First-principles data

crystal & symmetry & functional & remark & result & experimental value \\
\hline
tetragonal BeCdSi$_2$P$_4$ & I-42m, #121 & HSE & - & calculated band gap 1.5 eV & - \\
monoclinic As$_2$Se$_3$ & C2/m, #12 & an optimally tuned hybrid (PBE-based) & - & tuned share of exact exchange at short range 20.6 %; spread of the Wannier function that it's tuned on 3.89 Å² & - \\
orthorhombic CuBSeS & I2$_1$2$_1$2$_1$, #24 & AFQMC on the volume (with the RPA's size correction) & - & volume by AFQMC 15.36 Å³ per atom; correction by AFQMC to the volume -0.3 %; bulk modulus by AFQMC 102.6 GPa & - \\
monoclinic SrNb$_2$O$_6$ & C2/c, #15 & r²SCAN & - & bulk modulus 112 GPa & - \\
tetragonal Sm$_2$Ru$_5$Ga$_9$(001) slab & I4/mmm, #139 & r²SCAN & - & surface energy 1.6 J/m² & - \\
monoclinic TaNbO$_4$ & C2/m, #12 & G0W0 from r2SCAN, before the exciton & - & calculated band gap by G0W0, before the exciton 0.82 eV & - \\
cubic AsTe & Fm-3m, #225 & the RPA on a second structure type (on r2SCAN's orbitals) & - & relative energy of the zinc-blende form by the RPA 434 meV per atom; absolute RPA energy difference from the zinc-blende form 434 meV per atom & - \\
rhombohedral K$_3$Ag$_3$Sb$_2$ & R-3m, #166 & r2SCAN+rVV10 & - & volume 30 Å³ per atom & - \\
monoclinic Ca$_6$Co$_3$FeO$_{12}$ & C2, #5 & r2SCAN+U & - & energy of formation -2.4 eV per atom & - \\
monoclinic Ba$_3$Ge$_4$P$_6$ & P2$_1$/m, #11 & r²SCAN & - & shear modulus 29 GPa; Young's modulus 73.8 GPa & - \\
CrB-type MnB(010) slab & - & r²SCAN & - & surface energy 2.3 J/m² & - \\
triclinic CrNb$_3$O$_6$ & P1, #1 & r2SCAN+U & - & shear modulus 88 GPa; Young's modulus 231 GPa & - \\
Na2Mg(SO4)2 & P-3 & r²SCAN & - & bulk modulus 53 GPa & - \\
V4O5F7 & P1 & r2SCAN+U & not an altermagnet & spin polarisation of a current along its best direction 0.00 %; largest altermagnetic splitting 0.00 eV; mean altermagnetic splitting 0.000 eV & - \\
monoclinic Ti$_3$SnO$_8$ & P2, #3 & r2SCAN+DMFT at 600 K, paramagnetic & - & largest instantaneous local moment along one axis by DMFT 1.13 μB; paramagnet's largest lasting local moment along one axis by DMFT 0.03 μB & - \\
rhombohedral LiSr$_3$RuO$_6$ & R-3c, #167 & r²SCAN & - & shear modulus 57 GPa; Young's modulus 144 GPa & - \\
monoclinic Pb$_7$Bi$_4$Se$_{13}$ & C2/m, #12 & r2SCAN+rVV10 & - & energy of formation -0.6 eV per atom & - \\
Y2Ni2In & P4/mbm & r2SCAN+rVV10 & - & density 6.93 g/cm³; energy above competing phases 32 meV/atom; cohesive energy 4.72 eV/atom; states at Fermi level 0.62 per eV per atom & - \\
Nb4FeP & P4/mcc & r²SCAN & - & energy of formation -0.4 eV per atom & - \\
monoclinic CaWO$_4$ & P2/c, #13 & r²SCAN & - & volume 13 Å³ per atom & CaWO4 (I41/a): volume = 13.03 Å³/atom (diffraction) \\
In2Te & P4/nmm & HSE & - & calculated band gap 0.0 eV & - \\
trigonal NaLaMgH$_6$ & P3, #143 & r²SCAN & - & mean energy to give off all its H2 1.33 eV per molecule; mass that it can give off as H2 3.15 % & - \\
monoclinic Rb$_6$AlSb$_3$ & P2$_1$/m, #11 & diffusion Monte Carlo on cohesion (with LDA's fixed nodes) & - & cohesive energy by diffusion Monte Carlo 2.12 eV per atom & - \\
monoclinic FeNi$_5$ & C2/m, #12 & PBEsol+DMFT at 600 K with a fixed double counting, paramagnetic & - & paramagnet's gap by DMFT 0.0 eV; largest instantaneous local moment along one axis by DMFT 2.73 μB; paramagnet's largest lasting local moment along one axis by DMFT 2.47 μB & - \\